Calculated properties

At the DFT-PBEsol level, tetragonal LaYAl$_2$O$_6$ (space group I$\bar{4}$2m, No. 121) shows a calculated band gap of 3.60 eV.

According to DFT-PBE, tetragonal InY$_2$AlN$_4$ (space group P$\bar{4}$m2, No. 115) (uniaxially strained by +0.5% along [100]) has a calculated band gap of 0.17 eV.

At the DFT-HSE06 level, cubic potassium antimonide (space group Fm$\bar{3}$m, No. 225) shows a calculated band gap of 1.53 eV. As measured, it has a band gap of 1.4 eV (cubic, p-type photocathode).

According to HSE06@PBE, spinel cadmium aluminate (space group Fd$\bar{3}$m, No. 227) has a calculated band gap of 4.40 eV.

At the WC level, trigonal PbSn$_2$C$_3$ (space group P3m1, No. 156) shows a calculated band gap of 0.00 eV.

According to HSE06@PBE, rhombohedral Na$_2$TaSbO$_6$ (space group R$\bar{3}$, No. 148) (at 9 gigapascals) has a calculated band gap of 4.99 eV.

At the DFT-HSE06 level, trigonal InBNSb (space group P3m1, No. 156) shows a calculated band gap of 0.00 eV.

According to GW (G0W0 from PBE), α-quartz silicon dioxide ((0001)-plane biaxial strain: -1.5%) has a calculated band gap of 8.77 eV. In experiments on unstrained SiO2 (quartz, P3121), the band gap is 9.0 eV (approximate).

At the HSE06@PBE level, monoclinic SnGe$_2$Si$_3$N$_8$ (space group Pm, No. 6) ((010)-plane biaxial strain: +1.2%) shows a calculated band gap of 3.51 eV.

According to HSEsol, rhombohedral ScYO$_3$ (space group R3c, No. 161) has a calculated band gap of 6.22 eV. When ScYO3 (phase not stated) is measured, the band gap is 5.8 eV (film, co-sputtered on Ge).

At the HSE06@PBE level, zircon-type hafnium orthosilicate (+3.38% [100]/[001] shear strain) shows a calculated band gap of 7.23 eV. When unstrained HfSiO4 (amorphous) is measured, the band gap is 6.0 eV.

According to WC, monoclinic GeSiP$_2$ (space group Cm, No. 8) has a calculated band gap of 0.00 eV.

According to AM05, hexagonal gallium(III) phosphide has a calculated band gap of 1.26 eV. Experiment gives GaP (P63mc) a band gap of 2.19 eV (nanostructure, film, 10 K, photoluminescence excitation).

According to DFT (LDA), CoNiZnSn (space group P4mm) (-1.2% biaxial strain in the (001) plane) has a calculated band gap of 0.00 eV.

At the DFT-HSE06 level, orthorhombic Na$_2$SeO$_4$ (sodium selenate) (space group Fddd, No. 70) (uniaxially strained by +2.4% along [001]) shows a calculated band gap of 5.23 eV.

At the HSE06@PBE level, a sheet of In3GaSe4 (+2% biaxial strain in its plane) shows a calculated band gap of 2.06 eV.

According to HSE06@PBE, double perovskite Na$_2$LiAlH$_6$ has a calculated band gap of 3.74 eV.

At the GW (G0W0 from PBE) level, trigonal InAlP$_2$ (space group P3m1, No. 156) (+2% (11$\bar{2}$0) biaxial strain, out-of-plane dimension fixed) shows a calculated band gap of 1.98 eV. When Al0.5In0.5P (alloy, F-43m) is measured, the smallest direct gap is 2.61 eV (film, 6e+17 carriers per cm³, p-type cladding layer in laser structure, photoreflectance).

At the HSE06@PBE level, trigonal Ge$_3$N$_4$ (germanium(IV) nitride) (space group P31c, No. 159) shows a calculated band gap of 3.69 eV.

At the GW (G0W0 from LDA) level, tetragonal TlScF$_4$ (space group P4/mmm, No. 123) (uniaxially strained by +3% along [001]) shows a calculated band gap of 7.33 eV.

At the DFT (LDA) level, trigonal WHfTe$_4$ (space group P3m1, No. 156) (at 4 gigapascals) shows a calculated band gap of 0.00 eV.

According to HSE06@PBE, wurtzite beryllium selenide (space group P6$_3$mc, No. 186) ((0001)-plane biaxial strain: +1.5%) has a calculated band gap of 4.21 eV. As measured, unstrained BeSe (adamantine, F-43m) has a band gap of 4.3 eV (300 K).

According to PBE0, orthorhombic SnGe$_3$Te$_4$ (space group Cmmm, No. 65) has a calculated band gap of 0.00 eV.

At the RPBE level, orthorhombic Co$_2$Al$_{13}$Cd (space group Amm2, No. 38) ((001)-plane biaxial strain: +1%) shows a calculated band gap of 0.00 eV.